First-principles data

[PET-OMat-S (machine-learned potential)] Pb3CdSeTe3 (space group Cm, no. 8), biaxial ε∥ = +1%, (001) plane: energy relative to the unstrained structure = 1.500 meV/atom, ⟨σ∥⟩ (tension positive) = 0.694 GPa
[r2SCAN+D3(BJ)] Ge20H46N2O2Zn2 (space group P-1) (remark: doubtful): hole eff. mass (directional harmonic avg.) = 1.665 mₑ
[GGA-PBEsol] Co2Pb5 intermetallic (space group R-3m, no. 166): elastic constant C33 = 108.3 GPa, elastic constant C44 = 39.80 GPa, VRH Poisson's ratio = 0.343, isotropic aggregate VP = 2.970 km s⁻¹, transverse sound velocity vt of the polycrystalline aggregate = 1.451 km s⁻¹, elastic Debye temperature θD = 169.8 K
[LDA] TiSiO4 (space group Cmmm, no. 65): CBM effective mass = 0.82 mₑ
[AM05] Sr3RuO6 (space group R-3): computed VBM–CBM gap = 0.00 eV
[HSE] Pb3Mg2S5 (lead magnesium sulfide) (space group C2/m, no. 12): mass density = 5.935 g/cc, average nearest-neighbor distance = 2.669 Å, unit cell dimension a = 12.40 Å, length of lattice vector b = 5.804 Å, unit-cell edge length c = 8.929 Å, angle β between the conventional lattice vectors a and c = 133.7 degrees
[r²SCAN] Li2HgSiS2Se2 (space group Fmm2, no. 42) (remark: doubtful): hole eff. mass (directional harmonic avg.) = 1.027 mₑ
[HISS] UAsTe (space group P4/nmm, no. 129), biaxial ε∥ = +1.5%, (001) plane: total magnetic moment per atom = 0.69 Bohr magnetons per atom; vs experimental value: unstrained UAsTe (I4/mmm): saturation moment per atom = 0.43 μB (magnetization)
[GGA-PBEsol] Ag2CuAlSe4 (space group I-4), +3.6% uniaxial strain along [001], other dimensions held: average DOS within approximately ±0.2 eV of the Fermi level = 0.740 states/eV per atom, energy relative to the unstrained structure = 6.526 meV/atom, uniaxial stress (+ tensile, − compressive) = 2.524 GPa
[GGA-PBEsol] Ag2HgSnSe4 (silver mercury tin selenide) (space group Pmn2_1, no. 31): cell volume per atom = 27.4 A^3/atom; vs experimental value: volume = 27.13 Å³/atom (diffraction)
[r2SCAN+rVV10] C4H16Cl4FeN2 (space group P2_1/c, no. 14), pressure: 1 GPa: total magnetic moment per atom = 0.15 Bohr magnetons per atom
[AFQMC] Mg3BeN2O (space group P4/mmm): cohesive energy (E_coh) = 4.441 eV atom⁻¹
[LDA] Hf4WS4Se6 (space group P3m1) (remark: doubtful: the average over energy may be far from the value at the Fermi level itself, and can even change the other way): average DOS within approximately ±0.4 eV of the Fermi level = 0.225 states/eV per atom
[GGA-PBEsol] Cu3BS4 (space group I-42m, no. 121): average DOS within approximately ±0.2 eV of the Fermi level = 0.585 states/eV per atom
[GGA-PBEsol] ZrMoSiC3 (space group P3m1): cell volume per atom = 13.0 A^3/atom
[rMGGAC] fcc Ar, pressure: 4 GPa (remark: doubtful): hole eff. mass (directional harmonic avg.) = 1.783 mₑ
[r²SCAN] PbHg3Se3Te (space group Pmm2, no. 25): computed VBM–CBM gap = 0.70 eV
[PET-OMat-S (machine-learned potential)] YTi2Ir2 intermetallic (space group I4/mmm, no. 139): formation energy = -0.84 eV atom⁻¹
[r2SCAN+rVV10] C6H8B2Se4 (space group P-1) (remark: doubtful: it includes the strain energy of another functional's geometry): formation energy = -0.04 eV atom⁻¹
[PET-OMat-S+D3(BJ) (machine-learned potential)] Al2SeS (space group Cm) (remark: without LO-TO splitting): highest phonon wavenumber at q = 0 (without LO–TO splitting) = 473 cm-1
[r²SCAN] Pt8Zr (space group I4/mmm): formation energy = -0.55 eV atom⁻¹
[r²SCAN] CuHg2ScSe4 (space group Cm): mean bond length between the Sc site and its 4 nearest neighbours = 2.605 Å
[HSE] CoGa2S4 (cobalt gallium sulfide) (space group I-4, no. 82), spin spiral, turn angle 120°: computed VBM–CBM gap = 2.89 eV
[vdW-DF3-opt2] C5H5Br2N (space group Pca21): cell volume per atom = 12.8 A^3/atom; vs experimental value: volume = 13.59 Å³/atom (293 K, diffraction)
[PBEsol+SOC] Cs2LiVI6 (cesium lithium vanadium iodide) (space group P-3m1, no. 164): average DOS within approximately ±0.2 eV of the Fermi level = 0.686 states/eV per atom, highest spin magnetic moment among all atomic sites = 1.983 μ_B, largest single-atom μ_orb (magnitude) = 0.110 μ_B
[r²SCAN] NaLi3Au4Br8 (sodium lithium gold bromide) (space group R-3m, no. 166), +2.4% biaxial (0001) strain at constant perpendicular cell length: energy relative to the unstrained structure = 2.651 meV/atom, ⟨σ∥⟩ (tension positive) = 0.629 GPa
[r²SCAN] Be4OsGe (beryllium osmium germanide) (space group F-43m, no. 216), lattice parameters set to Be4FeGe values (remark: doubtful): elastic constant C12 = 145.3 GPa
[HSE] MgSn3PbSe5 (space group Cm), +0.5% uniaxial strain along [001]: computed VBM–CBM gap = 0.41 eV
[r2SCAN-L] delafossite ScCuO2 (space group R-3m, no. 166), biaxial ε∥ = +1.5%, (0001) plane: CBM effective mass = 0.75 mₑ
[HSE] BeZn5Te6 (space group P3m1): computed VBM–CBM gap = 2.43 eV
[r²SCAN] Sc4ZrS (scandium zirconium sulfide) (space group C2/c, no. 15), pressure: 0.5 GPa: average DOS within approximately ±0.4 eV of the Fermi level = 0.953 states/eV per atom
[r2SCAN+rVV10] MnSe (manganese selenide) (space group P-3m1, no. 164), +2% biaxial (0001) strain at constant perpendicular cell length: computed VBM–CBM gap = 1.65 eV; vs experimental value: unstrained MnSe (NaCl type, Fm-3m): band gap = 2.5 eV